| formula | space group | system | observed | method | remark | theoretical energy gap [eV] |
|---|---|---|---|---|---|---|
| Al2Ge2O7 | P21/c | (010) surface, 9.6 Å film | - | PBEsol | - | 2.90 |
| LaZnPO (100) surface | P4/nmm | 8.0 Å slab | bulk LaZnPO (P4/nmm): band gap = 1.5 eV (approximate) | N12-SX | - | 2.10 |
| NbV4Pt5 (110) surface | P4/mmm | 7.6 Å slab | - | HSE06 | - | 0.00 |
| SrCaAuAg (110) surface | F-43m | 7.9 Å slab | - | WC | - | 0.00 |
| CaMgLa2 (110) surface | P4/mmm | 11.3 Å slab | - | HSE03+SOC | - | 0.00 |
| TiNb4Mo5 (101) surface | P4/mmm | 12.5 Å slab | - | HSE06 | - | 0.00 |
| PoSe3 (001) surface | Im-3m | 8.8 Å slab | - | HSE06 | - | 0.00 |
| Y3CoTe (010) surface | P21/m | 9.7 Å slab | - | HISS+SOC | - | 0.00 |
| Na6CdGe2 (010) surface | C2/m | 7.8 Å slab | - | HSE06 | - | 0.00 |
| Ru2CuAl3 (100) surface | Pmma | 10.4 Å slab | - | r2SCAN+SOC | - | 0.00 |
| BaGa5 | P6/mmm | - | - | HSE06 | - | 0.00 |
| NpH2 | Fm-3m | (111) surface, 14.8 Å film | - | PBEsol+SOC | not the ground state | 0.00 |
| β-MoNi4 (101) surface | - | 8.9 Å slab | bulk MoNi4 (I4/m): band gap = 0 eV (metallic, no gap) | r2SCAN | - | 0.00 |
| Pd3InSn2 | Cmcm | (110) surface, 12.2 Å film | - | HISS | - | 0.00 |
| Mg8HfZr3Pb4 | I4/mmm | - | - | HISS | - | 0.00 |
| SmB2C2 | P4/mbm | - | - | PBEsol+SOC | - | 0.00 |